{"compound": "Ca3ZrPd4", "space_group": "P4/mmm", "system": "(110) surface, 7.2 Å film", "method": "GGA-PBEsol", "remark": "doubtful", "density of states within about 0.2 eV of the Fermi energy [states/eV per atom]": 0.498}
{"compound": "Sr2P", "space_group": "Fd-3m", "system": "(001) surface, 12.5 Å film", "method": "r2SCAN+D3(BJ)", "surface energy σ [J m⁻²]": 0.51}
{"compound": "MgNi2Si2", "system": "(100) film, about 11 Å thick (on the ordered crystal's own axes)", "method": "DFT-LDA", "density of states within about 0.2 eV of the Fermi energy [states/eV per atom]": 0.454}
{"compound": "Zr2TiGa2 (100) surface", "space_group": "P4/mbm", "system": "7.0 Å film", "method": "r²SCAN", "vacuum work function [eV]": 3.80}
{"compound": "half-Heusler LiZnAs (110) surface", "space_group": "F-43m", "system": "4.2 Å film", "method": "r²SCAN", "electron affinity [eV]": 2.45}
{"compound": "YCo2Zn (11-20) surface", "space_group": "R3m", "system": "8.0 Å film", "method": "HISS", "net spin moment [μB/atom]": 0.81}
{"compound": "Ca2Au3InGa4", "space_group": "P-4m2", "method": "HSE", "density of states within about 0.4 eV of the Fermi energy [states/eV per atom]": 0.322}
{"compound": "CdSnWO6", "space_group": "P42nm", "method": "HSE", "cell volume per atom [Å³/atom]": 12.3}
{"compound": "Pt2NiGa", "space_group": "P4/mmm", "system": "Sn_Ga center, 1 in 8", "method": "r²SCAN", "remark": "doubtful: the cells may be in different spin or electronic states, so their differences needn't come from the stated change", "cell spin magnetic moment [Bohr magnetons]": 6.665}
{"compound": "ordered Mg0.5Zn0.5O", "space_group": "I-42d", "system": "Mn_Zn center, under +0.75% of biaxial strain in the (001) plane, 1 in 8", "method": "GGA-PBEsol", "cell spin magnetic moment [Bohr magnetons]": 5.001, "largest local spin magnetic moment μ_spin [Bohr magnetons]": 4.271}
{"compound": "ordered GaP0.25As0.25Sb0.5", "space_group": "Amm2", "system": "P_i[0] center, 32-atom cell", "method": "HSEsol", "remark": "doubtful: a hybrid seldom loses a moment, so this one has probably kept a false state from its start", "calculated largest energy gap near the Fermi level [eV]": 0.523, "calculated E_LUMO − E_HOMO [eV]": 0.000, "cell spin magnetic moment [Bohr magnetons]": 0.000, "largest local spin magnetic moment μ_spin [Bohr magnetons]": 0.001}
{"compound": "Sc2Zr2BiAs", "space_group": "I4mm", "system": "v_Bi[0] center, 30-atom cell", "method": "r2SCAN+SOC", "density of states within about 0.4 eV of the Fermi energy [states/eV per atom]": 0.925}
{"compound": "K3Ni2F7", "space_group": "I4/mmm", "method": "r²SCAN", "remark": "not the ground state", "largest local spin magnetic moment μ_spin [Bohr magnetons]": 1.772}
{"compound": "Al2VO5 (001) surface", "space_group": "Cmcm", "system": "9.6 Å film", "method": "GGA-PBEsol", "surface energy σ [J m⁻²]": 0.95}
{"compound": "Ge2PtSe2Te2", "space_group": "C2/m", "method": "HSE06+D3", "calculated minimum direct band gap [eV]": 0.702}
{"compound": "ordered K1.5Na0.5CuP", "space_group": "Pm", "system": "Ba_K center (site 2 of 3), 1 in 12", "method": "r²SCAN", "calculated largest energy gap near the Fermi level [eV]": 1.186, "calculated E_LUMO − E_HOMO [eV]": 0.000}
{"compound": "Ca3N2 (11-20) surface", "space_group": "P-3m1", "system": "11.5 Å film", "method": "PBEsol+D3(BJ)", "remark": "doubtful: it includes the strain energy of another functional's geometry", "surface energy σ [J m⁻²]": 1.46}
{"compound": "L21 NbCo2Al", "method": "GGA-PBEsol", "density of states within about 0.4 eV of the Fermi energy [states/eV per atom]": 0.524, "electron spin polarization in an energy window around EF [%]": 9.79, "largest local spin magnetic moment μ_spin [Bohr magnetons]": 1.009, "measured": "ordered moment 0.67 μB (for Co)"}
{"compound": "Pb2RuBiO6", "space_group": "P21/c", "method": "vdW-DF2", "remark": "not the ground state", "calculated E_gap [eV]": 0.00}
{"compound": "Mn3SnC", "space_group": "Pm-3m", "system": "Ge substituting for C, 1 in 8", "method": "r²SCAN", "remark": "doubtful", "cell spin magnetic moment [Bohr magnetons]": 88.01}
{"compound": "ordered Mg0.25Cd0.25Zn0.5O", "space_group": "I-4m2", "system": "Hg_Cd center, 1 in 5", "method": "r²SCAN", "lattice parameter a [Å]": 4.437, "lattice parameter c [Å]": 8.690, "average nearest-neighbor distance at the 6-coordinate dopant site [Å]": 2.301, "lattice volume change on a per-atom basis [%]": 0.831}
{"compound": "Ta2CoSi2", "space_group": "C2/m", "method": "mBEEF", "density of states within about 0.4 eV of the Fermi energy [states/eV per atom]": 0.491}
{"compound": "Mg2Ga5", "space_group": "I4/mmm", "system": "neutral Ga-on-Mg antisite, 28-atom cell, Mg-rich", "method": "GGA-PBEsol", "formation energy E_f [eV]": 0.90}
{"compound": "α-FeSi2 (110) surface", "system": "11.4 Å film", "method": "HSE", "vacuum work function [eV]": 4.89, "measured": "FeSi2 (Cmce): work function 4.7 eV (film, ultraviolet photoelectron spectroscopy)"}
{"compound": "ordered SrHf0.75Ti0.25O3", "space_group": "P-1", "system": "N_O center (site 5 of 6), 1 in 24", "method": "HSE", "remark": "doubtful", "calculated largest energy gap near the Fermi level [eV]": 2.319}
{"compound": "Na2ThF6", "space_group": "P-31m", "system": "v_Na[0] center, 27-atom cell", "method": "mBEEF", "cell spin magnetic moment [Bohr magnetons]": 1, "largest local spin magnetic moment μ_spin [Bohr magnetons]": 0.068}
{"compound": "ordered Zn0.5Cd0.5SnO3", "space_group": "R3", "method": "HSE", "polycrystalline shear modulus in the Voigt-Reuss-Hill approximation [GPa]": 82.89, "VRH-averaged elastic modulus E [GPa]": 216.9, "mixing energy relative to CdSnO3 and ZnSnO3 in the R3c structure [meV/atom]": 13.95, "Poisson's ratio (Voigt–Reuss–Hill average)": 0.308, "polycrystalline longitudinal sound velocity [km/s]": 6.451, "transverse elastic wave velocity in the polycrystal [km/s]": 3.398}
{"compound": "CaMnCl4", "system": "sheet", "method": "HSE", "ionisation energy [eV]": 8.06}
{"compound": "Ta3W4Cr", "space_group": "P4/mmm", "method": "HSE", "remark": "doubtful: it includes the strain energy of another functional's geometry", "formation energy per atom [eV atom⁻¹]": 0.09}
{"compound": "diamond cubic Si", "space_group": "Fd-3m", "system": "Te_Si center, 1 in 54", "method": "DFT-LDA", "largest local spin magnetic moment μ_spin [Bohr magnetons]": 0.000}
{"compound": "Ti2Ir3Sn2 (11-20) surface", "space_group": "R3m", "system": "6.6 Å film", "method": "GGA-PBEsol", "density of states within about 0.2 eV of the Fermi energy [states/eV per atom]": 0.566}
{"compound": "RbAg3Se2", "space_group": "P-3m1", "system": "Br_Se center, 1 in 12", "method": "mBEEF", "cell spin magnetic moment [Bohr magnetons]": 1.001, "largest local spin magnetic moment μ_spin [Bohr magnetons]": 0.152}